{"formula": "alpha-carbon monoxide", "sg": "P2₁3, No. 198", "case": "uniaxial strain ε = -2.4% along [001]", "xc": "DD-RSH-CAM", "remark": "doubtful: the cells may differ in a second way, such as a distortion that only some of them made, so their differences needn't come from the stated change", "computed minimum direct band gap [eV]": 12.93}
{"formula": "monoclinic elemental nitrogen", "sg": "P2₁, No. 4", "case": "under 4 GPa pressure", "xc": "B1WC", "computed minimum direct band gap [eV]": 8.279, "observed": "N2 (Pa-3): optical gap 8.5 eV (film, 6 K, VUV absorption)"}